BeNb$_2$Zr$_3$Si$_3$ (space group P6$_3$/mcm) | r²SCAN | density 6.13 g/cm³ | energy above competing phases 74 meV/atom | cohesive energy 6.03 eV/atom | states at Fermi level 0.43 per eV per atom
rubidium azide (space group Immm) | r2SCAN+rVV10 | energy of formation -0.19 eV per atom [measured: RbN3 (I4/mcm): formation enthalpy -0.29 kJ/mol]
Al$_2$K$_2$As$_2$O$_7$ (space group P6$_3$mc) | r2SCAN+rVV10 | energy of formation -2.35 eV per atom
Ca(HSeO$_3$)$_2$·H$_2$O (space group P-1) | r2SCAN+rVV10 | energy of formation -1.39 eV per atom
Ca$_3$NaN (space group P6$_3$/mmc) | PBEsol | phonon-limited resistivity at 300 K along the best direction 8.94 μΩ cm | ratio of the highest to the lowest resistivity by direction 2.33 | phonon-limited resistivity at 77 K by Ziman's formula 2.32 μΩ cm | rise of the phonon-limited resistivity with temperature at 300 K 0.37 % per K | Drude lifetime of the electrons at 300 K 30.5 fs | plasma energy in PBEsol 3.34 eV
AlGaPd$_2$Ta$_2$ (space group P-4m2) | HSE06 | net moment 0.00 μB per atom
Y$_2$CBr$_2$ (space group R-3m) | r²SCAN | calculated Kane energy of the transition across the least direct gap 1.06 eV | calculated height of the onset of absorption above the band gap 0.05 eV
HfGe$_2$O$_6$ (space group P-31m) | r2SCAN+rVV10 | calculated band gap 4.64 eV
tetragonal indium monotelluride (space group I4/mcm) | r²SCAN | energy of formation -0.39 eV per atom [measured: formation enthalpy -71.2 kJ/mol (298.15 K, direct synthesis in a calorimetric bomb)]
NbSnBa$_2$O$_6$ (space group Fm-3m) | r²SCAN | calculated least direct gap 0.53 eV
ZrSiI (space group P4/nmm) | r2SCAN+rVV10, for the best-conducting or the mean polarisation | energy of the lowest plasmon for the best-conducting or the mean polarisation 18.05 eV
SrCs$_2$I$_4$ (space group I4/mmm) | HSE06 | calculated least direct gap 4.86 eV
BiLuBa$_2$O$_6$ (space group R-3) | a calculation of effective masses (r2SCAN on HSE06's structure, without spin-orbit coupling) | mean hole mass 1.32 mₑ | density-of-states mass of the electrons 0.39 mₑ | electron mass in the lightest direction 0.38 mₑ | electron mass in the heaviest direction 0.41 mₑ | electrons' distance to the next band at their edge 3.07 eV | density-of-states mass of the holes 4.69 mₑ
Nb$_2$BaRb$_2$O$_7$ (space group C2/m) | r²SCAN | net moment 0.00 μB per atom
SnYb$_2$ (space group P6$_3$/mmc) | PBEsol | mean linear thermal expansion at 300 K in the full quasi-harmonic approximation by PBEsol 19.7 10⁻⁶/K | share of the other modes' expansion at 300 K that stiffening modes cancel, by PBEsol 0.0 % | adiabatic warming under pressure at 300 K by PBEsol 10.1 K/GPa
strontium azide (space group Fddd) | r²SCAN | mean electron mass 0.85 electron masses
InScOBr$_2$ (space group Cmcm) | r2SCAN+rVV10 with independent particles and HSE06's gap, at 589 nm | birefringence at 589 nm, if that lies below the direct gap 0.112 | refractive index at 589 nm, if that lies below the direct gap 2.36
PdCs$_2$F$_6$ (space group Fm-3m) | r²SCAN | energy of formation -2.36 eV per atom
MgCaGeO$_4$ (space group Pnma) | HSE06 | calculated band gap 5.59 eV
LiMg2Au (space group Fm-3m) | r²SCAN | calculated band gap 0.00 eV
hexagonal InGaO3 (space group P63/mmc) | a calculation of effective masses (r2SCAN on HSE06's structure, without spin-orbit coupling) | hole mass in the lightest direction 1.53 mₑ | hole mass in the heaviest direction 4.17 mₑ | holes' distance to the next band at their edge 0.28 eV | electrons' least distance to the next band, among the states near their edge 1.91 eV | holes' least distance to the next band, among the states near their edge 0.01 eV | distance from the electrons' edge to the other spin's 0.00 eV
Pd$_2$KP$_2$ (space group P4/mmm) | r²SCAN | net moment 0.00 μB per atom
Ti$_2$MgNH (space group R3m) | r²SCAN | density 3.86 g/cm³ | cohesive energy 4.58 eV/atom | states at Fermi level 0.404 per eV per atom
Pd$_2$LiSb (space group Fm-3m) | r²SCAN | volume 15.8 Å³ per atom
BeRb$_2$SiO$_4$ (space group C2) | HSE06 | calculated least direct gap 6.08 eV
Na3TeF (space group Pm-3m) | r²SCAN | net moment 0.00 μB per atom
Hf$_4$BaSe$_8$ (space group R-3m) | r²SCAN | density 6.37 g/cm³ | energy above competing phases -9 meV/atom | cohesive energy 5.34 eV/atom | states at Fermi level 0.33 per eV per atom
Al$_2$Zn$_2$SbN$_5$ (space group C2) | r²SCAN | volume 11.8 Å³ per atom
LuZnAsO (space group R-3m), temperature: 300 | Boltzmann equation in PET-MAD (on a structure that the potential relaxed and DFT didn't) | mean lattice thermal conductivity at 300 K by the Boltzmann equation in a learned potential 4.00 W/(m K) | lattice thermal conductivity in its best direction at 300 K by the Boltzmann equation in a learned potential 4.50 W/(m K) | lattice thermal conductivity in its worst direction at 300 K by the Boltzmann equation in a learned potential 2.90 W/(m K) | ratio of the best direction's lattice thermal conductivity to the worst's at 300 K by the Boltzmann equation in a learned potential 1.58 | mean lattice thermal conductivity with one isotope of each element at 300 K by the Boltzmann equation in a learned potential 4.00 W/(m K) | mean width of the phonons, as a share of their frequency, at 300 K by the Boltzmann equation in a learned potential 2.5 %
Al$_2$PdRe (space group Fm-3m) | r²SCAN | density 10.32 g/cm³ | energy above competing phases 176 meV/atom | cohesive energy 5.17 eV/atom | states at Fermi level 0.30 per eV per atom
GaZnTh (space group Immm) | r2SCAN+rVV10, from the optical spectrum | plasma energy of the free electrons 3.34 eV
SnRh$_2$Mg (space group Fm-3m) | PBEsol | phonon-limited resistivity at 300 K along the best direction 7.69 μΩ cm | ratio of the highest to the lowest resistivity by direction 1.00 | phonon-limited resistivity at 77 K by Ziman's formula 1.23 μΩ cm | rise of the phonon-limited resistivity with temperature at 300 K 0.36 % per K | Drude lifetime of the electrons at 300 K 29.4 fs | plasma energy in PBEsol 4.65 eV